OFR2 predicts that orthorhombic Mo1 Ni2 (#63) has a volume of 11.9 Å³ per atom.
PBEsol gives zinc-blende BeS (under 1.5 GPa) a volume of 13.9 Å³ per atom.
PBEsol gives full-Heusler FeCo₂Ge a volume of 11.3 Å³ per atom.
BEEF-vdW predicts that trigonal Hg1 S3 Te1 Zn3 (#156) has a volume of 24.6 Å³ per atom.
PET-OMat-S (machine-learned potential) gives tetragonal Li1 O1 (#136) (-0.8% [100] uniaxial strain) a volume of 9.9 Å³ per atom. As measured, unstrained Li1 O1 (P63/mmc) has a volume of 8.37 Å³/atom (diffraction).
r2SCAN+D3(BJ) gives Ra2AsI (R-3m) a volume of 45.3 Å³ per atom.
BLYP gives tetragonal Cu2 Li1 Se4 V1 (#111) a volume of 27.1 Å³ per atom.
HSE06 predicts that tetragonal O2 Pb3 Y6 (#139) has a volume of 24.7 Å³ per atom.
PBEsol predicts that orthorhombic Co2 La1 Lu1 Si2 (#74) (-1.2% [100] uniaxial strain) has a volume of 17.7 Å³ per atom.
AM05 predicts that tetragonal Cu1 Hf1 Ta1 (#129) has a volume of 16.7 Å³ per atom.
LDA gives hexagonal B1 Cs3 O3 (#176) a volume of 26.8 Å³ per atom.
HSE06 gives hexagonal Al3 Au1 Si2 Y3 (#189) a volume of 19.7 Å³ per atom.
r²SCAN gives CdIn2Te2Se2 (C2) a volume of 33.0 Å³ per atom.
MS2 predicts that cubic Co1 In1 Sb1 (#216) has a volume of 18.9 Å³ per atom.
HSE06 predicts that cubic Au1 Cu4 Rh1 (#216) has a volume of 13.0 Å³ per atom.
HSE06 predicts that tetragonal La1 Mg4 Zn1 (#123) has a volume of 23.9 Å³ per atom.